Task: estimate the DFT (LDA) result for SnAl (space group P-6m2) (uniaxial strain ∥ [0001]: -1.5%).
Answer: near-Fermi-level density of states (DOS, window half-width ≈ 0.2 eV) 0.374 states/eV per atom and axial stress under uniaxial loading (tensile positive) -1.894 GPa

Task: estimate the DFT (PBEsol) result for cadmium thiogallate (Ga2CdS4) (uniaxial [100] strain of +3%, laterally clamped).
Answer: strain energy 3.244 meV per atom and axial stress under uniaxial loading (tensile positive) 1.678 GPa

Q: What does DFT (PBE) give for TiVO4 (space group Cmmm)?
A: The near-Fermi-level density of states (DOS, window half-width ≈ 0.2 eV) is 0.463 states/eV per atom, the spin polarisation near the Fermi level is 99.86 % and the maximum spin magnetic moment on a single atom is 1.086 Bohr magnetons.

Q: What does DFT (PBE) give for MgZn2O3 (space group P3m1) (+0.75% biaxial strain in the (0001) plane)?
A: The lattice parameter along the a axis is 3.295 Å, the unit cell dimension c is 7.933 Å, the D_calc is 4.519 g/cc, the average nearest-neighbor distance is 2.000 Å, the shortest O–neighbor distance in the first coordination shell is 1.995 Å and the maximum first-shell O–neighbour separation r_max is 2.017 Å.

Task: estimate the DFT (PBE) result for ZrO2 (space group Pnma).
Answer: mean atomic volume 21.5 Å3/atom
When ZrO2 (P21/c) is measured, the volume is 11.88 Å³/atom (diffraction).

Task: estimate the DFT (PBEsol) result for ordered W0.5Mo0.5N (space group P-6m2).
Answer: lattice parameter along the a axis 2.832 Å, unit cell dimension c 11.39 Å, D_calc 12.92 g/cc and average nearest-neighbor distance 2.160 Å

Task: estimate the DFT (PBEsol) result for GaY2N3 (space group P3m1) (using the In2GaN3 cell parameters).
Answer: average nearest-neighbor distance 2.042 Å and mean Y-site bond distance (CN = 4) 2.150 Å

Q: What does PBE+D3(BJ) give for GaS (space group R-3m) (-2.4% (0001) biaxial strain)?
A: The lattice parameter along the a axis is 3.530 Å, the unit cell dimension c is 23.38 Å, the D_calc is 4.020 g/cc, the average nearest-neighbor distance is 2.335 Å, the shortest Ga–neighbor distance in the first coordination shell is 2.335 Å and the maximum first-shell Ga–neighbour separation r_max is 2.451 Å.
Experimentally, unstrained GaS (3-layer polytype, R-3m) has a = 3.605, c = 23.45 Å (powder X-ray diffraction). Experimentally, unstrained GaS (hexagonal, P63/mmc) has a density of 3.75 g/cm³.

Q: What does AM05 give for anatase TiO2?
A: The effective mass of electrons is 0.56 m0.
Measurements on it find an electron mass of 1 m_e (anatase, approximate).

Q: What does SevenNet-0 (machine-learned potential) give for InSc2YN4 (space group I4/mmm) (uniaxial strain ∥ [110]: -0.8%)?
A: The strain energy is 0.641 meV per atom and the axial stress under uniaxial loading (tensile positive) is -1.983 GPa.

Q: What does DFT (PBEsol) give for fcc Ag?
A: The elastic stiffness constant C44 is 53.60 GPa, the direction-averaged Drude plasma frequency is 9.207 eV, the direction-averaged ρλ is 8.339 10⁻¹⁶ Ω m², the Poisson's ratio (Voigt–Reuss–Hill average) is 0.367, the longitudinal wave velocity of the polycrystalline aggregate is 3.943 km s⁻¹ and the polycrystalline transverse sound velocity is 1.808 km s⁻¹.
In the lab, Ag (Fm-3m) shows a C44 of 45.4 GPa (fcc, single crystal, 298 K, adiabatic), a plasma energy of 9.2 eV (optical constants), a Poisson's ratio of 0.37 (fcc, 298 K), a longitudinal speed of sound of 3.65 km/s (isotropic) and a transverse speed of sound of 1610 m/s (298 K).

Q: What does PET-MAD-S 1.6 (machine-learned potential) give for CdBaF4 (space group R-3m)?
A: The lowest zone-center optical phonon frequency (negative if imaginary) is 50.65 cm-1.

Q: What does PBE+D3(BJ) give for Cu2PBr (space group P-6m2) (4 GPa)?
A: The near-Fermi-level density of states (DOS, window half-width ≈ 0.4 eV) is 0.336 states/eV per atom.

Task: estimate the DFT (PBEsol) result for Ru4LaGdSi4 (space group Cmmm) (-0.5% (010) biaxial strain).
Answer: magnetic moment per atom 0.71 μB/atom

Task: estimate the DFT (PBE) result for Ge5Si9 (space group R3m).
Answer: E_form 0.02 eV/atom

Q: What does PET-OMAD-S+D3(BJ) (machine-learned potential) give for ordered InAs0.75Sb0.25 (space group Cm) (uniaxial strain ∥ [100]: +1.6%)?
A: The mean atomic volume is 29.0 Å3/atom.